We ran LDA on the (0 0 1) surface of Co3Cu2 (Immm) (12.1 Å film) and found that its average nearest-neighbour interatomic distance is 2.347 Å, its film thickness measured between the outermost atomic centers is 10.62 Å and its shortest nearest-neighbor distance is 2.276 Å.
We ran PBE0@PBE on the (1 1 0) surface of α-tin monosulfide (3.8 Å film) and found that its calculated direct band gap is 2.341 eV. Experimentally, bulk SnS (alpha-SnS, orthorhombic Pnma) has a smallest direct gap of 1.39 eV (single crystal, 27 K, spectroscopic ellipsometry).
When Au4NI (I-4m2) is calculated with r2SCAN, the calculated electronic band gap is 0.00 eV.
We ran r2SCAN on the (11-20) surface of InGaPSb (P3m1) (8.5 Å film) and found that its ionization potential (IP) is 5.05 eV.
When a neutral Bi vacancy (site 3 of 3) in Bi3SbTe6 (P1) (30-atom cell, from the pure elements) is calculated with PBE+D3(BJ), the ΔEf is 2.20 eV.
When Sn3Si2CGe4 (Imm2) is calculated with GFN1-xTB (tight binding), the volume per atom is 22.3 Å3/atom.
We ran Stillinger-Weber (force field) on Zn5Se3Te2 (Imm2) and found that its minimum optical phonon frequency ω_min at the Γ point (imaginary modes negative) is 62.65 cm-1.
We ran PBEsol on a slab cut parallel to the (100) plane of TaWO4 (about 10 Å thick ({110} on the underlying tetragonal axes), with S for the outermost O) and found that its workfunction is 4.71 eV.